DFT results

Compound  Symmetry  Functional  Result  experimental value
SiH2  Pnma  r2SCAN+rVV10  interchain binding energy 69 meV/Å  -
CaInBr3  Cmcm  r²SCAN  net magnetic moment μ 0.0 Bohr magnetons per atom  -
ZrSnTe  P4/nmm  GGA-PBEsol  maximum-to-minimum directional resistivity ratio 7.72; ρph(300 K) along the most conductive axis 21.72 μΩ cm; resistivity of a square wire of width 8 nm at room temperature 64.1 μΩ cm  -
YNi4B  P6/mmm  PET-MAD, harmonic, on a structure that the potential relaxed and DFT didn't  MLIP-predicted lowest ω_opt(Γ) (< 0 if imaginary) 95 cm-1; ω_max(Γ) (MLIP, no LO-TO splitting) 623 cm-1; minimum phonon frequency over cell-doubling q-points with a machine-learned interatomic potential (negative values denote imaginary frequencies) 50 cm-1; largest imaginary phonon frequency from a machine-learning potential (given as negative, 0 if none) 0 cm-1; highest phonon frequency from a machine-learned interatomic potential 623 cm-1; average phonon frequency from a machine-learning interatomic potential 242 cm-1  -
Cu2CdBr4  I-4  r²SCAN  static dielectric constant used in the polaron calculation 7.1  -
HgIn2Se4  I-42m  r²SCAN  Eg^dir (r2SCAN starting bands) 0.95 eV  HgIn2Se4 (I-4): band gap = 1.58 eV (experimental column of Table 2)
PtZrSe4  R-3m  r2SCAN+rVV10  formation energy with respect to competing phases 14 meV atom⁻¹  -
Na4SnW3O12  Cc  r2SCAN+rVV10  calculated band gap 3.7 eV  -
NaSbSe2  Pc  G0W0 with spin-orbit coupling  calculated band gap 1.2 eV  NaSbSe2 (Fm-3m): band gap = 1.3 eV (298 K, approximate)
Cs2NbOBr5  I4mm  r2SCAN+rVV10  net magnetic moment μ 0.0 Bohr magnetons per atom  -
RbSnVO4  P3  r2SCAN+rVV10  mean atomic volume 20 Å^3/atom  -
Ni3HgN  Pm-3m  PBEsol, quasi-harmonic to first order  mean linear thermal expansivity at room temperature calculated with the PBEsol functional 10.9 ppm/°C; DFT-PBEsol average linear TEC in the range 300–1000 K 12.2 ppm/°C; Grüneisen γ (PBEsol, 300 K) 2.08  -
ScCu2Ge2  I4/mmm  r²SCAN  net magnetic moment μ 0.0 Bohr magnetons per atom  -
LuZn3AuSe5  P3m1  r2SCAN+rVV10  E_f -1.0 eV/atom  -
ordered TiNI0.5Br0.5  Pmmn  r2SCAN+D4  net magnetic moment μ 0.0 Bohr magnetons per atom  -
NaCaSb  P-62m  G0W0@r2SCAN  smallest direct quasiparticle gap from G0W0 on top of r2SCAN 1.99 eV; lowest direct bandgap relative to the fundamental bandgap (one-shot GW from r2SCAN) 0.01 eV  -